At the r2SCAN level, maricite-type NaMnPO$_{4}$ (-1% biaxial strain in the (100) plane) (remark: not the ground state; doubtful) shows a directionally averaged hole effective mass (harmonic mean) of 5.500 mₑ.
According to GFN1-xTB (tight binding), GeSi$_{2}$ (Imma) (at 3 GPa) (remark: doubtful: the gap is so narrow that the bands may be inverted) has a directionally averaged hole effective mass (harmonic mean) of 0.215 mₑ.
At the PET-MAD-S 1.6 (machine-learned potential) level, In$_{4}$PAs$_{3}$ (P-4m2) shows a mean atomic volume of 27.7 Å³/atom.
According to AM05, Mo$_{2}$Si$_{3}$Ge (Amm2) has a mean atomic volume of 13.6 Å³/atom.
At the TPSS level, NbBiCl (P3m1) (remark: doubtful: it includes the strain energy of another functional's geometry) shows a formation energy of -0.43 eV per atom.
According to SevenNet-l3i5 (machine-learned potential), KYTi$_{2}$O$_{6}$ (Amm2) has a formation energy of -2.99 eV per atom.
At the PBEsol level, WN (P-6m2) (on the lattice of TaN) shows a bulk modulus B of 319 GPa. In the lab, unstrained WN (P-6m2) shows a bulk modulus of 383 GPa.
At the PBEsol level, ScGaN$_{2}$ (R-3m) shows a calculated smallest direct gap of 2.852 eV.
According to PBEsol, SrLaGaO$_{4}$ (I4mm) (+1.5% biaxial strain in the (110) plane, other dimensions held) has a calculated energy band gap of 3.28 eV.
According to GLLB-SC, a free-standing 2D crystal of HgBr$_{2}$ has an average electron effective mass of 0.64 mₑ.
According to PBE, SnGeC$_{14}$ (P-4m2) (+0.5% biaxial strain in the (001) plane) has a lowest Γ-point phonon frequency excluding acoustic modes (imaginary reported as negative) of 219.0 1/cm and a mean electronic dielectric constant ε$_{∞}$ of 7.144.
At the PET-OMat-S (machine-learned potential) level, normal spinel Mg$_{2}$TiO$_{4}$ (on the lattice of Fe2TiO4) shows a modulus of rigidity (Hill average) of 61.92 GPa, an isotropic Young's modulus in the Voigt–Reuss–Hill (VRH) scheme of 157.5 GPa, an elastic tensor component C$_{11}$ of 172.1 GPa, an elastic tensor component C$_{12}$ of 86.28 GPa, an elastic tensor component C$_{44}$ of 79.21 GPa and a Poisson's ratio from the Hill-averaged bulk and shear moduli of 0.272.
According to PBEsol, TiTaCoAl$_{3}$ (Amm2) (+2.25% biaxial strain in the (010) plane) has a mean atomic volume of 14.9 Å³/atom.
According to PBE, tetragonal KNbO$_{3}$ (-0.8% biaxial strain in the (001) plane) has an elastic strain energy of 1.382 meV atom⁻¹ and an average in-plane stress (σ$_{xx}$ + σ$_{yy}$)/2 (tensile > 0) of -1.958 GPa.
According to revPBE, Ni2AuAg (P2/m) has a formation energy of 0.24 eV per atom.
At the PBEsol level, MnFe2Co (P3m1) shows a N(E) within ~0.2 eV of E$_{F}$ of 1.314 states/eV per atom, an average Fermi velocity of 2.671 10⁵ m/s, a spin polarization P close to the Fermi level of 5.12 % and a largest atomic spin magnetic moment of 1.244 μB.
At the PBEsol level, Ba3Ti2SnO9 (Cmmm) shows a formation energy of -2.89 eV per atom.
At the PBEsol level, RuCo (Pm) shows a distance from ruthenium to the closest atom in its first coordination shell of 2.512 angstrom and a largest Ru–ligand distance in the first coordination shell of 2.620 angstrom.
According to PBEsol, InAl2As2P (P3m1) has an isotropic aggregate V$_{S}$ of 2.988 km s⁻¹ and a Debye temperature Θ$_{D}$ from the average sound velocity of 345.2 K.
According to PBEsol, PbCdSe2 (R-3m) (+3% biaxial strain in the (0001) plane) has a mean atomic volume of 25.9 Å³/atom.
At the HSE06@PBE level, In6TeSe2S3 (Cm) (-3.6% uniaxial strain along [100], other dimensions held) shows a calculated smallest direct gap of 1.269 eV.
At the PBEsol level, a nanosheet of ReVS4 shows an average nearest-neighbor distance ⟨d$_{NN}$⟩ of 2.333 angstrom, a vertical distance between the top and bottom atoms of 3.049 angstrom, a cell length a of 3.084 angstrom, a b-axis lattice constant of 5.355 angstrom and an average nearest-neighbor distance at the 6-coordinate V site of 2.331 angstrom.
According to PBE, rutile-type FeF$_{2}$ has a cell length a of 4.725 angstrom, a c-axis length of 3.349 angstrom, a ρ of 4.168 g/cc, an average nearest-neighbor distance ⟨d$_{NN}$⟩ of 1.996 angstrom, a distance from iron to the closest atom in its first coordination shell of 1.996 angstrom and a largest Fe–ligand distance in the first coordination shell of 2.148 angstrom. In the lab, it shows a = 4.696, c = 3.308 Å (rutile, single crystal, 298 K, single-crystal X-ray diffraction) and a density of 4.28 g/cm³ (rutile).
At the PBE level, CsCl-type CoFe (+1% biaxial strain in the (001) plane) shows a ρ of 8.229 g/cc, an average nearest-neighbor distance ⟨d$_{NN}$⟩ of 2.469 angstrom, a distance from iron to the closest atom in its first coordination shell of 2.469 angstrom, a largest Fe–ligand distance in the first coordination shell of 2.469 angstrom and a relative change in the (001) interplanar spacing of -1.030 %. In experiments on unstrained CoFe (wairauite, Pm-3m), the density is 8.23 g/cm³ (calculated from X-ray cell).
At the PBE level, GaTaO$_{4}$ (Pmc2$_{1}$) shows a directionally averaged hole effective mass (harmonic mean) of 2.471 mₑ.
According to PBEsol, AlBN2 (Cm) (+0.8% biaxial strain in the (100) plane) has a largest B–ligand distance in the first coordination shell of 1.519 angstrom and a relative change in the (100) interplanar spacing of -0.681 %.
According to PBE, hcp Al (-2.4% biaxial strain in the (0001) plane, other dimensions held) (remark: doubtful) has an elastic strain energy of 13.50 meV atom⁻¹.
According to r2SCAN, InAl$_{2}$As$_{3}$ (P3m1) has a bulk modulus B of 69 GPa.
According to EAM (force field), TiTa$_{6}$ (R-3) has a bulk modulus B of 173 GPa.
At the PBEsol level, CaMgC$_{2}$O$_{6}$ (R-3) (on the lattice of CaCdC2O6) shows an average nearest-neighbor distance ⟨d$_{NN}$⟩ of 1.507 angstrom and an average nearest-neighbor distance at the 6-coordinate Mg site of 2.172 angstrom.
According to PBEsol, Sc$_{2}$ZnGeO$_{6}$ (P-6m2) has a ρ of 4.781 g/cc, an average nearest-neighbor distance ⟨d$_{NN}$⟩ of 1.928 angstrom and a cell length a of 3.358 angstrom.
At the SevenNet-l3i5 (machine-learned potential) level, wurtzite SiC shows an isotropic aggregate V$_{S}$ of 6.223 km s⁻¹ and a Debye temperature Θ$_{D}$ from the average sound velocity of 940.6 K. Experimentally, SiC (phase not stated) has a transverse speed of sound of 7.74 km/s (ceramic, SiC-B grade, density 3.23 g/cm3) and a Debye temperature of 1200 K (298 K).